Calculated properties

Sr2AuBi in Fm-3m / r²SCAN / average volume per atom 31.6 Å³/atom
Hf3CBi(010) slab in Cmcm / r²SCAN / work function φ 4.14 eV
MgCoGe2O6 in C2/c / r²SCAN / average volume per atom 10.9 Å³/atom
TiSn7O16 in Immm / r²SCAN / optical dielectric constant calculated with r2SCAN 4.37
CaNiIn2(010) slab in Cmcm / RPBE / hydrogen adsorption energy calculated with the RPBE functional 0.02 eV / OH adsorption energy (RPBE) -1.37 eV / DFT-RPBE adsorption energy of atomic hydrogen minus that of OH 1.39 eV
hashemite (BaCrO4) / HSE / calculated minimum vertical gap between the valence and conduction bands 4.40 eV [lab value: optical gap = 2.63 eV (at an unstated temperature)]
SrPd3Bi2(100) slab in C2/m / the study of adsorption in HSE06 (starting from r²SCAN's structures) / H adsorption energy (HSE06) -0.17 eV / S adsorption energy (HSE06) -0.93 eV / HSE06 adsorption energy of H relative to that of S 0.76 eV
HgGa2O4 in Fd-3m / HSE / calculated energy gap 2.18 eV
Sr4Mn3O10 in Cmce / r²SCAN+U / magnetic moment 0.00 μB/atom
V5Mn4Os in P4/mmm / r²SCAN (remark: 57% if the elements aren't told apart) / proportion of the equilibrium particle surface occupied by the dominant facet type 34 %
MnFe3Si4 in R3, double counting: fixed, kelvin: 600 / r²SCAN+DMFT at 600 K with a fixed double counting / magnetic-ion PDOS normalized to the total DOS at the poorer DMFT gap edge (0 when the gap is absent or determined by a wide band) 0.00 %
Ti3IrN in Imma / GGA-PBEsol / formation energy from the elements -1.24 eV per atom
Nb6PtCu in Pm-3 / GGA-PBEsol / formation energy from the elements -0.19 eV per atom
CsYSe2 in R-3m / r²SCAN+rVV10 / bulk modulus B 41 GPa
Al10Ge2O19(110) slab in Cmc21 / r²SCAN / E_surf 1.45 J/m2
LaCuIn5 in P4/mmm / r²SCAN / shear modulus 23 GPa / elastic modulus 62 GPa
GaAlSbAs in R3m, point defect Na_{i} / the study of a defect (r²SCAN, against HSE06's band edges) / E_form (mid-gap Fermi level, growth conditions favoring the defect) 0.46 eV / midgap interstitial formation energy E_form relative to the elemental phase -0.31 eV
Y8CN3(0001) slab in R-3m / r²SCAN / E_surf 0.95 J/m2
Ta3O6N in Cm / r²SCAN+rVV10, without spin-orbit coupling, over all directions / electron band mass 0.87 m_e
Cs2CrH5 in P4/mmm / r²SCAN+rVV10 / magnetic moment 0.00 μB/atom
Ba2CuZn in Amm2 / r²SCAN / average volume per atom 36.8 Å³/atom
Ag2InAlTe2Se2(110) slab in C2 / r²SCAN+rVV10 / E_surf 0.41 J/m2
Ag2BeSnSe4 in I-42m / r²SCAN+rVV10 / density 5.68 g cm⁻³ / decomposition energy (negative if stable) 54 meV/atom / cohesion energy 3.46 eV per atom
V72CrGe23N24 in Fmm2 / r²SCAN / average volume per atom 11.8 Å³/atom